DFT results

AgAl4 (C2/m, no. 12), Al-site Ge, 1/24 substitution by DFT-LDA → density of states within about 0.4 eV of the Fermi level 0.370 states/eV per atom
CrP (P-6m2), S substituting for P, 12.5% S by r2SCAN meta-GGA → density of states within about 0.4 eV of the Fermi level 0.519 states/eV per atom
YScIn2N4 (C2/m, no. 12), neutral Cu in an interstitial position, 32 atoms per supercell, pure elements as reference by r2SCAN meta-GGA → formation energy 4.83 eV
hexagonal LaBr3, Br-site Cl, 1/18 substitution by DD-r2SCANH → computed widest gap near the Fermi level 5.649 eV, computed gap between filled and empty levels 5.649 eV [experimental value: undoped LaBr3 (P63/m): band gap = 5.9 eV]
ZrTiPdIn (P4mm), (110) surface, 8.5 Å film by HSE06 hybrid DFT → density of states within about 0.2 eV of the Fermi level 0.682 states/eV per atom
SnPSe3 (Pc, no. 7) by HSE12 → computed widest gap near the Fermi level 1.931 eV, computed gap between filled and empty levels 1.931 eV [experimental value: band gap = 2.0 eV (77 K)]
FePdSb4 (P21/c, no. 14), (0 0 1) slab, 12.8 Å thick by r2SCAN meta-GGA → work function 4.22 eV
Ca2La2Pd2CuAg (Cm, no. 8) by PET-OMat-S (machine-learned potential) → shear modulus (Hill average) 17.66 GPa, Young's modulus (Hill average) 47.17 GPa, highest zone-centre vibration of the computed cell 186.0 cm⁻¹, energy of mixing from CaLaPdCu and CaLaPdAg in the Amm2 structure 3.155 meV/atom, Poisson's ratio (Hill average) 0.336, longitudinal speed of sound in a polycrystal 3.448 km/s
BaTi4S8 (R-3m, no. 166), S-site Se (site 1 of 2), Se doping level: 3.12% by v2-sregTM → density of states within about 0.4 eV of the Fermi level 0.527 states/eV per atom
GeO (Pmn21, no. 31), two-dimensional structure, 1 ML by r2SCAN+rVV10 → cleavage energy 0.39 J/m²
InAl3AsSb3 (P1, no. 1), As-site S, 1/4 substitution by HSE06 hybrid DFT → substitution energy 0.64 eV
ScSe2 (C2/m), (001) surface, 10.4 Å film by r2SCAN meta-GGA → surface energy 0.35 J/m²
CaCrO3 (Pnma, no. 62), (0 0 1) slab, 10.5 Å thick by HSE06 hybrid DFT (remark: not the ground state) → ionization potential 6.62 eV
Ra2Si (Fm-3m, no. 225), (1 1 0) slab, 11.4 Å thick by HSE12s (remark: doubtful: the gap is so narrow that the bands may be crossed or inverted) → computed smallest direct gap 0.221 eV
Cs2SnHg2Te4 (C2/m, no. 12), (1 0 0) slab, 8.1 Å thick by vdW-DF3-opt2 → computed band gap 1.03 eV
Mg2ZrFeRh4 (P4/mmm, no. 123), Mg-site In (site 2 of 2), 1/8 substitution by r2SCAN meta-GGA → substitution energy -0.23 eV